- Hf2ZrSn3N8 in P1: MACE-MPA-0 (machine-learned potential) (remark: without LO-TO splitting) maximum zone-center phonon frequency (no LO-TO splitting) 697 cm⁻¹
- W5GeSi9 in Imm2, #44: PET-OMAD-S (machine-learned potential) (remark: without LO-TO splitting) maximum zone-center phonon frequency (no LO-TO splitting) 436 cm⁻¹
- boron nitride in Fmm2, #42, ε_[010] = -1%, uniaxial: GFN1-xTB (tight binding) (remark: without LO-TO splitting) maximum zone-center phonon frequency (no LO-TO splitting) 1255 cm⁻¹; vs experiment: unstrained BN (hexagonal, AA' stacking, P63/mmc): highest zone-centre phonon 1366 cm⁻¹ (Raman spectroscopy)
- Pb3S2Se in I4/mmm, +1% biaxial strain in the (001) plane: PET-OMat-S (machine-learned potential) (remark: without LO-TO splitting) maximum zone-center phonon frequency (no LO-TO splitting) 180 cm⁻¹
- ZrMoN2 in R-3m, #166: PET-MAD-S 1.6 (machine-learned potential) (remark: without LO-TO splitting) maximum zone-center phonon frequency (no LO-TO splitting) 530 cm⁻¹
- Cd4SeTe3 in P3m1, #156, -2% isotropic strain within the (0001) plane: bond-order (force field) (remark: without LO-TO splitting) maximum zone-center phonon frequency (no LO-TO splitting) 214 cm⁻¹
- CuPt-ordered Ga2AsSb in R3m, #160: DFT (PBEsol) (remark: without LO-TO splitting) maximum zone-center phonon frequency (no LO-TO splitting) 250 cm⁻¹
- PtAg3 in Pm-3m, #221, +2.25% isotropic strain within the (001) plane: EAM (force field) (remark: without LO-TO splitting) maximum zone-center phonon frequency (no LO-TO splitting) 190 cm⁻¹
- AlGaCO in R3m, #160: DFT (r2SCAN) (remark: without LO-TO splitting) maximum zone-center phonon frequency (no LO-TO splitting) 710 cm⁻¹
- hafnium zirconate in R-3m, #166, P = 1.5 GPa: MACE-MPA-0 (machine-learned potential) (remark: without LO-TO splitting) maximum zone-center phonon frequency (no LO-TO splitting) 579 cm⁻¹
- Ni3Pd in R-3m: EAM (force field) (remark: without LO-TO splitting) maximum zone-center phonon frequency (no LO-TO splitting) 294 cm⁻¹
- Ga5AlP6 in C222, +2.4% biaxial strain in the (001) plane: DFT (PBEsol) (remark: without LO-TO splitting) maximum zone-center phonon frequency (no LO-TO splitting) 429 cm⁻¹
- gallium monoselenide, atomically thin sheet, uniaxial ΔL/L_0 = +1.5% along the in-plane direction orthogonal to a shortest lattice vector: r2SCAN+D3(BJ)-ATM (remark: without LO-TO splitting) maximum zone-center phonon frequency (no LO-TO splitting) 308 cm⁻¹
- SnGeO4 in Cmmm, #65: DFT (PBE) (remark: without LO-TO splitting) maximum zone-center phonon frequency (no LO-TO splitting) 744 cm⁻¹
- Ga2AlSb3 in Imm2, #44: vdW-DF-cx (remark: without LO-TO splitting) maximum zone-center phonon frequency (no LO-TO splitting) 314 cm⁻¹
- rhombohedral potassium metaniobate in R3m, #160: DFT (PBE) (remark: without LO-TO splitting) maximum zone-center phonon frequency (no LO-TO splitting) 586 cm⁻¹; vs experiment: highest zone-centre phonon 600 cm⁻¹ (A1(TO) frequency)
- YGa2N3 in P-3m1: DFT (PBE) (remark: without LO-TO splitting) maximum zone-center phonon frequency (no LO-TO splitting) 597 cm⁻¹
- NaLaHf2O6 in I-42m, #121: SevenNet-l3i5 (machine-learned potential) (remark: without LO-TO splitting) maximum zone-center phonon frequency (no LO-TO splitting) 801 cm⁻¹
- zinc-blende GaAs in F-43m, +4.5% uniaxial strain along [110], other dimensions held: MACE-MPA-0 (machine-learned potential) (remark: without LO-TO splitting) maximum zone-center phonon frequency (no LO-TO splitting) 237 cm⁻¹; vs experiment: unstrained GaAs (F-43m): highest zone-centre phonon 267.5 cm⁻¹ (zone-centre TO phonon)
- InGa2NAs2 in P3m1, #156: SevenNet-l3i5 (machine-learned potential) (remark: without LO-TO splitting) maximum zone-center phonon frequency (no LO-TO splitting) 475 cm⁻¹
- NaCl-type tin antimonide: DFT (LDA) (remark: without LO-TO splitting) maximum zone-center phonon frequency (no LO-TO splitting) 87 cm⁻¹
- Mg2ZnO3 in I4/mmm, #139, +1.6% isotropic strain within the (001) plane: DFT (PBEsol) (remark: without LO-TO splitting) maximum zone-center phonon frequency (no LO-TO splitting) 563 cm⁻¹
- ZrGeN2 in R-3m, #166: PET-OMat-S (machine-learned potential) (remark: without LO-TO splitting) maximum zone-center phonon frequency (no LO-TO splitting) 503 cm⁻¹
- TaAlB4 in Pmmm: MACE-MPA-0 (machine-learned potential) (remark: without LO-TO splitting) maximum zone-center phonon frequency (no LO-TO splitting) 815 cm⁻¹
- Ga2AlBAs4 in P3m1, -4.5% uniaxial strain along [1-100], other dimensions held: PET-OMAD-S (machine-learned potential) (remark: without LO-TO splitting) maximum zone-center phonon frequency (no LO-TO splitting) 611 cm⁻¹
- Al3NPAs in P3m1, #156: PET-OMAD-S (machine-learned potential) (remark: without LO-TO splitting) maximum zone-center phonon frequency (no LO-TO splitting) 659 cm⁻¹
- α-CsPbI3 in Pm-3m: DFT (PBEsol) (remark: without LO-TO splitting) maximum zone-center phonon frequency (no LO-TO splitting) 77 cm⁻¹
- InAlAsBi in Pmm2, #25, cell parameters taken from InAlAsSb: PET-OMat-S (machine-learned potential) (remark: without LO-TO splitting) maximum zone-center phonon frequency (no LO-TO splitting) 307 cm⁻¹
- zirconium(III) nitride in P63/mmc, #194, ε_[1-100] = -3%, uniaxial: SevenNet-l3i5 (machine-learned potential) (remark: without LO-TO splitting) maximum zone-center phonon frequency (no LO-TO splitting) 745 cm⁻¹
- Al3InAs4 in P-43m, #215, ε_[110] = +0.5%, uniaxial: DFT (PBE) (remark: without LO-TO splitting) maximum zone-center phonon frequency (no LO-TO splitting) 351 cm⁻¹
- SrO2 in I4/mmm, on the lattice of SrN2: DFT (PBE) (remark: without LO-TO splitting) maximum zone-center phonon frequency (no LO-TO splitting) 956 cm⁻¹; vs experiment: unstrained SrO2 (I4/mmm): highest zone-centre phonon 865 cm⁻¹ (powder, Raman)
- NaBiHf2O6 in P4mm, #99: MACE-MPA-0+D3(BJ) (machine-learned potential) (remark: without LO-TO splitting) maximum zone-center phonon frequency (no LO-TO splitting) 788 cm⁻¹